formula; space group; case; method; remark; result; lab value
CsGaH4; F-43m; -; PBEsol; -; "min. optical phonon freq. at Γ (imag. as negative) 76.88 cm⁻¹; ε_∞ (isotropic average) 2.819; static refractive index n(0) averaged over directions 1.679; optical anisotropy Δn (n_e − n_o) 0.000"; -
Ba2Pt2SnSbGe4; Amm2; -; HSE03+SOC; -; calculated energy gap 0.00 eV; -
Mg2GeO4; Fddd; -; PBEsol; -; "harmonic mean of the directional hole effective masses 1.473 m₀; G_H 53.03 GPa; VRH-averaged elastic modulus E 138.1 GPa; VRH Poisson's ratio 0.302; polycrystalline longitudinal sound velocity 6.883 km/s"; "Mg2GeO4 (olivine structure, Pnma): longitudinal speed of sound = 7.4 km/s (polycrystal, bulk density 3.97 g/cm3); Mg2GeO4 (spinel, Fd-3m): shear modulus = 110 GPa (single crystal, 298 K)"
TlTeO3F; P21/m; -; PBEsol; -; V/N 16.9 A^3/atom; -
IrCuAl4; P4/mcc; -; PET-MAD-S 1.6 (machine-learned potential); -; V/N 15.5 A^3/atom; -
AuSbO4; C2/c; -; r2SCAN; without LO-TO splitting; maximum zone-center phonon frequency (no LO-TO splitting) 706 cm⁻¹; -
AlB4N5; I-4; 2 GPa; HSE06; -; calculated lowest direct bandgap 6.162 eV; -
EuTi2Ir2; I4/mmm; on the lattice of CaTi2Ir2; PET-OMat-S (machine-learned potential); without LO-TO splitting; maximum zone-center phonon frequency (no LO-TO splitting) 294 cm⁻¹; -
NiAg3; C2/m; -; r2SCAN; -; V/N 15.6 A^3/atom; -
Ca2HgPb; Fm-3m; -; HISS+SOC; doubtful: the gap is so narrow that the bands may be crossed or inverted; calculated lowest direct bandgap 0.235 eV; -
BaCaSnO4; Cmcm; -; rigid-ion Morse (force field); -; V/N 15.1 A^3/atom; -
rutile GeO2; P42/mnm; -0.8% uniaxial strain along [001]; r2SCAN; -; V/N 9.3 A^3/atom; unstrained GeO2 (P42/mnm): volume = 9.22 Å³/atom (diffraction)
TiFeCoSi; F-43m; under biaxial strain of +1.5% in the (001) plane, other dimensions fixed; r2SCAN; -; "near-Fermi-level density of states (DOS, window half-width ≈ 0.2 eV) 0.410 states/eV per atom; Fermi-surface average of v_F 2.781 10⁵ m/s; degree of spin polarisation around E_F 98.46 %; maximum spin magnetic moment on a single atom 0.802 μB; strain energy E_s 7.891 meV per atom; direction-averaged in-plane stress σ_ip (positive for tension) 7.046 GPa"; -
PtO2; P63mc; +2% biaxial strain in the (0001) plane; evGW@r2SCAN; -; calculated energy gap 2.83 eV; PtO2 (P-3m1): band gap = 1.3 eV (film, optical)
Si2Ge3; R3m; -; r2SCAN; -; "min. optical phonon freq. at Γ (imag. as negative) 55.98 cm⁻¹; mean κ_lat (T = 300 K) 54.83 W m-1 K-1; in-plane (⊥ c) lattice thermal conductivity at 300 K 63.75 W m-1 K-1; lattice thermal conductivity (κ_xx + κ_yy + κ_zz)/3 at 300 K with one isotope per element 65.11 W m-1 K-1"; -
Zn2ScAl3O8; R-3m; -; r2SCAN; -; average electron effective mass 0.38 m₀; -
SrCa2LaNi; P4/mmm; -; vdW-DF; -; V/N 36.4 A^3/atom; -
LaPt2Sn; R-3m; -; PET-OMAD-S (machine-learned potential); -; V/N 22.1 A^3/atom; -
InGaAlVAs4; Pm; +2.4% uniaxial deformation along [100]; HSE06; -; total magnetic moment per atom 0.25 μB/atom; -
CuAgHgSnSe2Te2; C2; -; LAK; doubtful: it includes the strain energy of another functional's geometry; mixing enthalpy with respect to Fmm2 Ag2HgSnSe2Te2 and Fmm2 Cu2HgSnSe2Te2 -2.298 meV per atom; -
Ca2Zn2SiAs; P-6m2; -; HSE06; -; V/N 21.8 A^3/atom; -
V2In; I4/mmm; +3% uniaxial deformation along [001]; vdW-DF-cx; -; V/N 16.1 A^3/atom; -
Cd2Y6Ga3Si; I4mm; -; LDA; -; V/N 21.9 A^3/atom; -
GaPS2Se2; C2; -; r2SCAN; -; ε(0) 8.5; -
CrMo2Co6Zn3; Cmmm; -; SevenNet-l3i5 (machine-learned potential); -; K_0 193 GPa; -
Zn2GeO4; I-42m; -; r2SCAN+D3(BJ)-ATM; -; V/N 13.0 A^3/atom; Zn2GeO4 (R-3): volume = 13.41 Å³/atom (diffraction)
LaPt2GaGe; I4mm; -; LDA; -; V/N 18.8 A^3/atom; -
Ga2Te3; Imm2; -; HSE06; -; calculated lowest direct bandgap 1.153 eV; -
Ba2AsI; R3m; -; MACE-MPA-0 (machine-learned potential); -; "elastic constant C44 10.64 GPa; VRH Poisson's ratio 0.214; polycrystalline longitudinal sound velocity 2.691 km/s; polycrystalline transverse sound velocity 1.623 km/s; Debye temperature Θ_D from the average sound velocity 152.8 K"; -
Cs2KRbS2; P-4m2; -; PBEsol; -; "min. optical phonon freq. at Γ (imag. as negative) 41.56 cm⁻¹; ε_∞ (isotropic average) 3.438; static refractive index n(0) averaged over directions 1.854; optical anisotropy Δn (n_e − n_o) 0.000"; -
Zr4S7Te; R3m; -; HSE06; -; V/N 24.8 A^3/atom; -
GaAl2PAs2; P3m1; +2.4% biaxial strain in the (0001) plane; PBEsol+D3; -; calculated energy gap 1.05 eV; -